ordered Cd0.25Mg0.5Zn0.25O (#6)
functional: PBEsol+D3
volume: 12.7 Å³/atom

magnesium niobate (#14)
functional: SevenNet-0+D3(BJ) (machine-learned potential)
volume: 11.6 Å³/atom
experiment: MgNb2O6 (Pbcn): volume 11.31 Å³/atom (diffraction)

GaAl3N4 (P-43m)
functional: PBE
volume: 10.9 Å³/atom

Bi2YO4Cl (#123)
functional: PBEsol
volume: 16.3 Å³/atom
experiment: volume 16.46 Å³/atom (diffraction)

Hf3SnO8 (C222)
functional: PBEsol
volume: 13.8 Å³/atom

strontium magnesium molybdate (#87), [100] axis strained uniaxially by +1.2%
functional: PBEsol
volume: 12.2 Å³/atom
experiment: unstrained Sr2MgMoO6 (P-1): volume 12.27 Å³/atom (diffraction)

Mn3PtN (P-4m2), -2.4% biaxial strain in the (001) plane
functional: PBEsol
volume: 11.0 Å³/atom
experiment: unstrained Mn3PtN (Pm-3m): volume 12.53 Å³/atom (diffraction)

ordered PbHf0.5Ti0.5O3 (#123)
functional: BLYP
volume: 14.0 Å³/atom

NiMo3 (#221)
functional: MACE-MPA-0 (machine-learned potential)
volume: 14.4 Å³/atom

In2AlP3 (P3m1)
functional: PBE
volume: 24.6 Å³/atom

BiCl3 (Pm-3m), -2% biaxial strain in the (001) plane
functional: PET-MAD-S 1.6 (machine-learned potential)
volume: 38.0 Å³/atom
experiment: unstrained BiCl3 (Pna21): volume 27.58 Å³/atom (diffraction)

tantalum pentoxide (#65), [010] axis strained uniaxially by +0.8%
functional: PW91
volume: 14.1 Å³/atom
experiment: unstrained Ta2O5 (Pmmm): volume 12.73 Å³/atom (diffraction)